First-principles data

[DFT-r2SCAN] Cu1 Fe2 Li1 Se4 (space group Fmm2, orthorhombic): maximum local magnetic moment = 3.43 Bohr magnetons, saturation magnetization = 0.00 T, energy gain of the FM state over the most stable alternative spin configuration = -408 meV per magnetic atom
[r2SCAN+U] Li4Mn3CrO8 (space group C2/m) (remark: the magnetic order is undecided): maximum local magnetic moment = 3.31 Bohr magnetons, saturation magnetization = 0.00 T, energy gain of the FM state over the most stable alternative spin configuration = -44 meV per magnetic atom
[DFT (LDA)] Al2 Fe1 Ru1 (space group Fm-3m, cubic): maximum local magnetic moment = 0.94 Bohr magnetons, saturation magnetization = 0.26 T, magnitude of the spin polarisation of the Fermi-level density of states = 62 %, energy gain of the FM state over the most stable alternative spin configuration = 10 meV per magnetic atom
[DFT-r2SCAN] As2 Fe1 Ni1 Sr1 (space group I-4m2, tetragonal): maximum local magnetic moment = 2.67 Bohr magnetons, saturation magnetization = 0.00 T, magnitude of the spin polarisation of the Fermi-level density of states = 0.0 %, energy gain of the FM state over the most stable alternative spin configuration = -216 meV per magnetic atom
[r2SCAN+U] F2 Mn3 O2 (space group I41md, tetragonal): maximum local magnetic moment = 4.09 Bohr magnetons, saturation magnetization = 0.00 T, energy gain of the FM state over the most stable alternative spin configuration = -77 meV per magnetic atom
[r2SCAN+rVV10] Cs3PuO4(OH)2·3H2O (space group C2/c, monoclinic) (remark: the magnetic order is undecided): maximum local magnetic moment = 0.94 Bohr magnetons, saturation magnetization = 0.04 T
[DFT-r2SCAN] Ca1 Mn1 S2 (space group R-3m, rhombohedral): maximum local magnetic moment = 4.43 Bohr magnetons, saturation magnetization = 0.00 T, energy gain of the FM state over the most stable alternative spin configuration = -8 meV per magnetic atom
[DFT-r2SCAN] As1 Fe1 Mn1 O5 (space group C2/c, monoclinic): maximum local magnetic moment = 4.05 Bohr magnetons, saturation magnetization = 0.00 T, magnitude of the spin polarisation of the Fermi-level density of states = 100 %, energy gain of the FM state over the most stable alternative spin configuration = -90 meV per magnetic atom
[r2SCAN+U] Co1 Cr1 Li2 O4 (space group R-3m, rhombohedral): maximum local magnetic moment = 2.38 Bohr magnetons, saturation magnetization = 0.00 T, energy gain of the FM state over the most stable alternative spin configuration = -86 meV per magnetic atom
[DFT-PBE] Co2 Pa1 Si2 (space group I4/mmm, tetragonal): maximum local magnetic moment = 0.62 Bohr magnetons, saturation magnetization = 0.19 T, magnitude of the spin polarisation of the Fermi-level density of states = 28 %, energy gain of the FM state over the most stable alternative spin configuration = 8 meV per magnetic atom
[DFT-r2SCAN] pseudolyonsite (Cu3V2O8): maximum local magnetic moment = 0.65 Bohr magnetons, saturation magnetization = 0.00 T, energy gain of the FM state over the most stable alternative spin configuration = -14 meV per magnetic atom
[r2SCAN+rVV10] I6 Li2 Tc1 (space group P-31m, trigonal): maximum local magnetic moment = 2.15 Bohr magnetons, saturation magnetization = 0.00 T, energy gain of the FM state over the most stable alternative spin configuration = -38 meV per magnetic atom
[r2SCAN+U] Mn1 O6 Ta2 (space group P42/mnm, tetragonal): maximum local magnetic moment = 4.20 Bohr magnetons, saturation magnetization = 0.00 T, energy gain of the FM state over the most stable alternative spin configuration = -5 meV per magnetic atom
[DFT-HSE06] As1 Fe1 Ni1 O5 (space group C2/c, monoclinic): maximum local magnetic moment = 4.02 Bohr magnetons, saturation magnetization = 0.00 T, energy gain of the FM state over the most stable alternative spin configuration = -53 meV per magnetic atom
[DFT-r2SCAN] Mn4NiZnB4 (space group Pmm2): maximum local magnetic moment = 2.87 Bohr magnetons, saturation magnetization = 1.30 T, magnitude of the spin polarisation of the Fermi-level density of states = 12 %, energy gain of the FM state over the most stable alternative spin configuration = 36 meV per magnetic atom
[r2SCAN+rVV10] GdCl (space group P-3m1): maximum local magnetic moment = 7.26 Bohr magnetons, saturation magnetization = 0.00 T, magnitude of the spin polarisation of the Fermi-level density of states = 0.0 %, energy gain of the FM state over the most stable alternative spin configuration = 0.0 meV per magnetic atom
[DFT-r2SCAN] KBaRuO4 (space group Cmcm): maximum local magnetic moment = 1.34 Bohr magnetons, saturation magnetization = 0.00 T, energy gain of the FM state over the most stable alternative spin configuration = -100 meV per magnetic atom
[DFT-r2SCAN] Cr2 Se6 V3 (space group P-31m, trigonal): maximum local magnetic moment = 2.86 Bohr magnetons, saturation magnetization = 0.00 T, energy gain of the FM state over the most stable alternative spin configuration = -77 meV per magnetic atom
[DFT-r2SCAN] F5 Fe2 (space group P2/m, monoclinic): maximum local magnetic moment = 3.77 Bohr magnetons, saturation magnetization = 0.00 T, magnitude of the spin polarisation of the Fermi-level density of states = 0.0 %, energy gain of the FM state over the most stable alternative spin configuration = -39.7 meV per magnetic atom
[DFT-PBE] Cl2 Ni1 (space group I212121, orthorhombic): maximum local magnetic moment = 1.37 Bohr magnetons, saturation magnetization = 0.00 T, energy gain of the FM state over the most stable alternative spin configuration = -4 meV per magnetic atom; vs experimental value: Cl2 Ni1 (CdCl2 type, R-3m): ordered moment 2.11 μB (for Ni)
[DFT-r2SCAN] As1 Ce2 O2 (space group P63/mmc, hexagonal): maximum local magnetic moment = 0.56 Bohr magnetons, saturation magnetization = 0.00 T, magnitude of the spin polarisation of the Fermi-level density of states = 0.0 %, energy gain of the FM state over the most stable alternative spin configuration = -3 meV per magnetic atom
[DFT-r2SCAN] F1 Gd1 Se1 (space group P4/nmm, tetragonal): maximum local magnetic moment = 6.93 Bohr magnetons, saturation magnetization = 0.00 T, energy gain of the FM state over the most stable alternative spin configuration = -1 meV per magnetic atom
[DFT-r2SCAN] Co1 Eu1 O2 (space group P4/mmm, tetragonal): maximum local magnetic moment = 6.45 Bohr magnetons, saturation magnetization = 1.15 T, magnitude of the spin polarisation of the Fermi-level density of states = 86 %, energy gain of the FM state over the most stable alternative spin configuration = -29 meV per magnetic atom
[DFT-r2SCAN] N1 P1 Ru1 U1 (space group P4/nmm, tetragonal): maximum local magnetic moment = 1.43 Bohr magnetons, saturation magnetization = 0.33 T, magnitude of the spin polarisation of the Fermi-level density of states = 61 %, energy gain of the FM state over the most stable alternative spin configuration = 37 meV per magnetic atom
[r2SCAN+U+rVV10] Cl5 Ni1 Rb2 (space group P4/mmm, tetragonal): maximum local magnetic moment = 1.11 Bohr magnetons, saturation magnetization = 0.00 T, energy gain of the FM state over the most stable alternative spin configuration = -80 meV per magnetic atom
[r2SCAN+U] Cr2 Ni1 O4 (space group P2/m, monoclinic): maximum local magnetic moment = 2.48 Bohr magnetons, saturation magnetization = 0.33 T, energy gain of the FM state over the most stable alternative spin configuration = -26 meV per magnetic atom; vs experimental value: Cr2 Ni1 O4 (Fddd): ordered moment 1.83 μB (for Ni, 2 K, neutron powder diffraction); Cr2 Ni1 O4 (spinel, Fd-3m): saturation moment per atom 0.043 μB
[DFT-PBE] Mn1 Ni1 O4 Zn1 (space group Imma, orthorhombic): maximum local magnetic moment = 2.35 Bohr magnetons, saturation magnetization = 0.16 T, magnitude of the spin polarisation of the Fermi-level density of states = 97 %, energy gain of the FM state over the most stable alternative spin configuration = -85 meV per magnetic atom; vs experimental value: Mn1 Ni1 O4 Zn1 (spinel, Fd-3m): saturation moment per atom 0.124 μB (4.2 K)
[DFT-r2SCAN] Cr1 Pd3 S4 (space group P42/m, tetragonal): maximum local magnetic moment = 3.26 Bohr magnetons, saturation magnetization = 0.00 T, energy gain of the FM state over the most stable alternative spin configuration = -118 meV per magnetic atom
[DFT-r2SCAN] Os1 Zn1 (space group P-6m2, hexagonal): maximum local magnetic moment = 0.28 Bohr magnetons, saturation magnetization = 0.00 T, magnitude of the spin polarisation of the Fermi-level density of states = 0.0 %, energy gain of the FM state over the most stable alternative spin configuration = -2.3 meV per magnetic atom
[DFT-r2SCAN] B2 Eu1 Ga2 O7 (space group C2, monoclinic) (remark: the magnetic order is undecided): maximum local magnetic moment = 6.76 Bohr magnetons, saturation magnetization = 0.48 T, magnitude of the spin polarisation of the Fermi-level density of states = 84 %, energy gain of the FM state over the most stable alternative spin configuration = 0.0 meV per magnetic atom
[DFT-r2SCAN] V3O5(OH) (space group Cm): maximum local magnetic moment = 1.24 Bohr magnetons, saturation magnetization = 0.52 T, magnitude of the spin polarisation of the Fermi-level density of states = 100 %, energy gain of the FM state over the most stable alternative spin configuration = 79 meV per magnetic atom
[r2SCAN+U] O10 Sr7 V2 (space group I4/mmm, tetragonal): maximum local magnetic moment = 1.40 Bohr magnetons, saturation magnetization = 0.00 T, magnitude of the spin polarisation of the Fermi-level density of states = 0.0 %, energy gain of the FM state over the most stable alternative spin configuration = -7.1 meV per magnetic atom